First-principles data

1. Ba2FeAs2 (barium iron arsenide) [Ibam]: DFT (PBE) largest single-site spin moment (m_max) 2.890 Bohr magnetons
2. iron oxyfluoride [Pmn2_1], -3.6% (001) biaxial strain: DFT (PBEsol) largest single-site spin moment (m_max) 3.489 Bohr magnetons, average in-plane stress (tensile positive) -5.998 GPa; vs lab value: unstrained FeOF (P42/mnm): ordered moment 4.8 μB (for Fe, 4.2 K)
3. Fe2OF3 [Cmcm], +0.5% (001) biaxial strain: DFT (PBE) (remark: not the ground state) largest single-site spin moment (m_max) 3.952 Bohr magnetons, strain energy per atom 0.121 meV per atom, average in-plane stress (tensile positive) 0.724 GPa
4. MnO2 [P42nm]: DFT (r2SCAN) largest single-site spin moment (m_max) 2.700 Bohr magnetons; vs lab value: MnO2 (P42/mnm): ordered moment 2.34 μB (for Mn)
5. cobalt rhodite [Fd-3m], +2% biaxial (001) strain at constant perpendicular cell length: mBJ largest single-site spin moment (m_max) 2.762 Bohr magnetons; vs lab value: unstrained CoRh2O4 (cubic spinel, Fd-3m): ordered moment 3.11 μB (for Co, 4 K, neutron powder diffraction)
6. ScFe7O12 [Cm]: DFT (r2SCAN) largest single-site spin moment (m_max) 4.050 Bohr magnetons
7. ilmenite-type manganese metastannate [R-3], +3% (0001) biaxial strain: DFT (PBE) largest single-site spin moment (m_max) 4.442 Bohr magnetons, strain energy per atom 18.61 meV per atom, average in-plane stress (tensile positive) 8.062 GPa
8. K2Co3SnF12 (potassium cobalt tin fluoride) [R-3m]: DFT (r2SCAN) largest single-site spin moment (m_max) 2.750 Bohr magnetons
9. orthorhombic lithium manganese(III) oxide: LAK largest single-site spin moment (m_max) 3.615 Bohr magnetons; vs lab value: ordered moment 3.69 μB (for Mn, 11 K, neutron powder diffraction)
10. Co6MnO8 (cobalt manganese oxide) [R-3m]: DFT (r2SCAN) largest single-site spin moment (m_max) 2.940 Bohr magnetons
11. antifluorite K2ReCl6 [Fm-3m]: DFT (PBE) largest single-site spin moment (m_max) 2.310 Bohr magnetons; vs lab value: ordered moment 2.7 μB (for Re, neutron diffraction)
12. manganese sulfide [R-3m]: r2SCAN+rVV10 largest single-site spin moment (m_max) 4.265 Bohr magnetons; vs lab value: MnS (α, Fm-3m): ordered moment 5 μB (for Mn, low temperature, neutron diffraction)
13. silver chromium diselenide [R3m], AFM stacking of FM (10-11) layers: DFT (PBEsol) largest single-site spin moment (m_max) 2.787 Bohr magnetons, ΔE vs. ferromagnetic start 26.78 meV per Cr atom; vs lab value: AgCrSe2 (R3m): ordered moment 2.53 μB (for Cr, at 1.5 K, by neutron diffraction, on a powder)
14. barium manganese arsenide [I4/mmm], -0.5% (001) biaxial strain: DFT (PBEsol) largest single-site spin moment (m_max) 3.180 Bohr magnetons, strain energy per atom 0.378 meV per atom, average in-plane stress (tensile positive) -0.489 GPa; vs lab value: unstrained BaMn2As2 (tetragonal ThCr2Si2-type, I4/mmm): ordered moment 3.88 μB (for Mn, 10 K, neutron powder diffraction)
15. manganese telluride [Fm-3m], AFM stacking of FM (111) layers: TPSS largest single-site spin moment (m_max) 4.044 Bohr magnetons; vs lab value: MnTe (hexagonal NiAs type, P63/mmc): ordered moment 4.8 μB (for Mn, neutron diffraction)
16. Mn3Pd4NiGe2 (manganese palladium nickel germanide) [R-3m]: DFT (PBE) largest single-site spin moment (m_max) 3.900 Bohr magnetons